{"formula": "Mg3RhAg2", "sg": "P4/mmm", "xc": "r²SCAN+SOC", "cell volume per atom [Å3/atom]": 16.9}
{"formula": "TaNb2Au6", "sg": "R-3m", "case": "at a pressure of 4 GPa", "xc": "DFT-PBEsol", "cell volume per atom [Å3/atom]": 16.5}
{"formula": "TiMoTe4", "sg": "Pmmn", "xc": "r²SCAN+rVV10", "cell volume per atom [Å3/atom]": 26.4}
{"formula": "thortveitite-type In2Si2O7", "case": "uniaxial strain ∥ [010]: -2.4%", "experimental value": "unstrained In2Si2O7 (C2/m): volume 11.89 Å³/atom (300 K, diffraction)", "xc": "PET-OMAD-S (machine-learned potential)", "cell volume per atom [Å3/atom]": 11.9}